Q: What does HSE06+D3 give for 3R-MoS2 (under +2.4% shear between [1-100] and [0001]) (remark: without LO-TO splitting)?
A: The highest-frequency Γ mode without LO–TO splitting is 495 cm-1.
In experiments on unstrained MoS2 (P63/mmc), the highest zone-centre phonon is 470 cm⁻¹ (300 K, infrared reflectivity).

Task: estimate the sX-LDA result for BaAgOH (space group P4/nmm, no. 129).
Answer: computed bandgap 0.00 eV

Q: What does DFT-PBEsol give for Y2CrN (space group R-3m)?
A: The K0 is 56 GPa.

Task: estimate the DFT-PBEsol result for BeOsSn (space group I4mm).
Answer: C44 127.3 GPa, ν (Hill average) 0.224, longitudinal wave velocity of the polycrystalline aggregate 5.172 km/s, transverse acoustic velocity vT in polycrystalline form 3.083 km/s and Debye characteristic temperature from elastic data 419.3 K